Computed values

KFe2BiAs (I4mm), +2.25% biaxial strain in the (100) plane by WC → volume 21.4 Å³/atom
AlCNi$_{3}$ (Pm-3m), +1.5% uniaxial strain along [110] by rev-vdW-DF2 → density of states N(E) averaged over approximately E$_{F}$ ± 0.2 eV 0.412 states/eV per atom
InGaN$_{2}$ (indium gallium nitride) (P3m1), +2% biaxial strain in the (0001) plane by GW (G0W0@PBE) → calculated band gap 0.46 eV [measured: In0.5Ga0.5N (alloy, wurtzite, P63mc): band gap 1.75 eV (film, 295 K, optical absorption)]
fcc Ir (Fm-3m) by GGA-PBEsol → elastic modulus C$_{44}$ 285.1 GPa, temperature of fusion (T$_{fus}$) 2579 K, Hill-averaged Poisson ratio 0.243, polycrystalline longitudinal elastic wave velocity v$_{l}$ 5.614 km s⁻¹, transverse wave speed c$_{T}$ in a polycrystalline solid 3.271 km s⁻¹, Debye temperature (elastic) 447.4 K [measured: C44 270 GPa (0 K), melting point 2719 K (fcc), Poisson's ratio 0.262 (fcc, 298 K, annealed), longitudinal speed of sound 5.32 km/s (polycrystal), transverse speed of sound 3.145 km/s (298 K, quasi-isotropic), Debye temperature 420 K (calorimetric, limit T to 0 K)]